Simulation summary

Compound & Symmetry & System & Theory & Result & lab value \\
\hline
CsAgC$_{2}$ & #123 & - & G0W0 from r2SCAN & minimum direct G0W0 band gap (r2SCAN starting point) 4.43 eV; ΔE$_{g}$ (direct minus fundamental, G0W0 from r²SCAN) 0.00 eV & - \\
ZnCrReO6 & P42nm & - & r2SCAN+rVV10 & net spin moment 0.00 μB/atom & - \\
BaCd(CO3)F2 & P63/m & - & r²SCAN & volumetric mass density 5.40 g cm⁻³; signed distance to the hull of all other phases (positive above) 22 meV/atom; E$_{coh}$ 5.11 eV/atom & - \\
Y$_{2}$Co$_{15}$Cu$_{2}$ & #166 & - & r²SCAN & volumetric mass density 8.14 g cm⁻³; signed distance to the hull of all other phases (positive above) 27 meV/atom; E$_{coh}$ 4.63 eV/atom; electronic DOS g(E$_{F}$) 0.67 per eV per atom & - \\
CsKAu$_{2}$Cl$_{6}$ & #119 & - & HSEsol & calculated E$_{g}$ (direct) 1.42 eV; volumetric mass density 4.43 g cm⁻³ & - \\
CdAlBTe$_{4}$ & #82 & - & HSEsol & volume per atom 27.6 A^3/atom & - \\
copper(II) metaphosphate & #5 & - & r²SCAN & volumetric mass density 3.19 g cm⁻³; signed distance to the hull of all other phases (positive above) 32 meV/atom; E$_{coh}$ 5.02 eV/atom & - \\
CaAl$_{2}$Se$_{4}$ & #97 & - & r2SCAN+rVV10 & calculated E$_{g}$ (direct) 3.51 eV & - \\
strontium hydroxide & #62 & - & r2SCAN+rVV10 & volume per atom 11.4 A^3/atom & - \\
Li2YAgP2 & P3m1 & - & r2SCAN+rVV10 & volume per atom 16.7 A^3/atom & - \\
KH & Fm-3m & - & r²SCAN & ΔE$_{f}$ -0.29 eV/atom & formation enthalpy = -57.74 kJ/mol, or -0.2992 eV/atom (powder, 298.15 K, National Bureau of Standards evaluation of thermochemical measurements) \\
indium monofluoride & #129 & nonmagnetic calculation & r2SCAN+U & ΔE$_{f}$ -1.87 eV/atom & - \\